r²SCAN+D3(BJ) run on LiH4PCO3 [P21/c], +2.4% [010] uniaxial strain finished: distance from hydrogen to the furthest atom in its first coordination sphere = 1.090 Å, ⟨ε⊥⟩ = -0.894 %
LDA run on CdLa2O6Pt [R-3], -2.4% [1-100] uniaxial strain finished: calculated lowest direct band-gap energy E_dir = 1.628 eV
SevenNet-0 (machine-learned potential) run on CeCs2I6 [P-3m1] finished: elastic stiffness coefficient c11 = 15.74 GPa, elastic stiffness coefficient c12 = 7.68 GPa, elastic stiffness coefficient c13 = 5.42 GPa, elastic stiffness coefficient c33 = 11.42 GPa, elastic stiffness coefficient c44 = 0.29 GPa
HSE06 run on CdO4Zn3 [P-4m2], biaxially strained by -1.5% in the (001) plane finished: lattice constant a = 3.265 Å, cell parameter along the c axis = 9.696 Å, density ρ = 5.984 g cm⁻³, mean nearest-neighbor separation = 2.011 Å, minimum first-shell distance around O = 1.987 Å, distance from oxygen to the furthest atom in its first coordination sphere = 2.184 Å
HSE06 run on GaO6Y3 [Cmc21] finished: calculated Eg = 5.48 eV [measured: band gap = 5.49 eV (powder, UV-visible absorption)]
PET-OMat-S (machine-learned potential) run on CdNi4Y [F-43m], biaxially strained by +1% in the (001) plane finished: mean atomic volume = 14.6 A^3/atom
OFR2 run on Co3PdTe8 [C2/m], +1.6% [010] uniaxial strain finished: N(E) within ~0.4 eV of EF = 0.533 states/eV per atom
r2SCAN run on Hf2La4O [I4/mmm] finished: E_f = -0.39 eV atom⁻¹
HSE06 run on Co3MoW2 [Pmm2], at 6 GPa finished: mean atomic volume = 12.6 A^3/atom
PBEsol run on CoTi5 [P4/mmm] finished: density ρ = 5.416 g cm⁻³, mean nearest-neighbor separation = 2.679 Å, lattice constant a = 2.932 Å, cell parameter along the c axis = 10.64 Å, average distance from the Co site to its 8 nearest neighbors = 2.544 Å
PBEsol run on LaCrO3 [R-3c], +1.5% biaxial strain in the (10-10) plane finished: max. atomic spin moment ms = 2.540 Bohr magnetons, E_strained − E_unstrained = 1.492 meV/atom, mean in-plane stress σ∥ (positive = tensile) = 2.091 GPa [measured: unstrained LaCrO3 (orthorhombic perovskite, Pnma): ordered moment = 2.5 μB (for Cr, neutron diffraction)]
HSE06 run on Rb2Pb3Te5 [C2/m], on the lattice of Rb2Ge3Te5 finished: calculated Eg = 0.41 eV
r2SCAN run on AsGa5N2P2 [Imm2] finished: calculated Eg = 0.84 eV
r2SCAN run on AgHfIr [Cmcm], using the HfIrCu cell parameters finished: Debye temperature derived from elastic moduli = 295.0 K
HSE06 run on MgSe6Sn5 [C2/m] finished: average distance from the Se site to its 6 nearest neighbors = 2.982 Å
AM05 run on Mg3ZnIn2P2N8 [P1] finished: calculated lowest direct band-gap energy E_dir = 1.854 eV
PBEsol run on FH4Na5 [R-3m], biaxially strained by -1% in the (0001) plane finished: calculated lowest direct band-gap energy E_dir = 4.208 eV
HSE06 run on Ag2RbSe2Tl [Pmma] finished: ΔE relative to the P-3m1 ordered structure (25% unlike pairs) = 9.503 meV/atom
PBEsol run on BiHfO6Sr2 [P-1] (remark: doubtful: it relaxed to a cell whose proportions differ from the given one's by over 8%) finished: N(E) within ~0.2 eV of EF = 0.274 states/eV per atom
PBEsol+DMFT run on Ba4NbNiO8 [Cmmm] finished: max. long-lived d moment (PM state) = 1.037 Bohr magnetons, maximum instantaneous local moment of a d shell = 1.388 Bohr magnetons
r2SCAN run on CuS7Sc3Si [P63], under +2.25% shear between [1-100] and [11-20] finished: calculated Eg = 1.88 eV
HSE06 run on K3Ag3SbAs [R3m], at 1.5 GPa finished: calculated lowest direct band-gap energy E_dir = 1.779 eV, 50th-percentile optical transition energy = 3.688 eV
LDA run on Nb2MoSe4Te2 [P3m1], -1.5% uniaxial strain along [1-100] finished: N(E) within ~0.2 eV of EF = 0.797 states/eV per atom
PET-OMAD-S (machine-learned potential) run on B3Hf2Nb2 [C2/m], under biaxial strain of +2% in the (001) plane, other dimensions fixed finished: E_strained − E_unstrained = 12.82 meV/atom, mean in-plane stress σ∥ (positive = tensile) = 7.084 GPa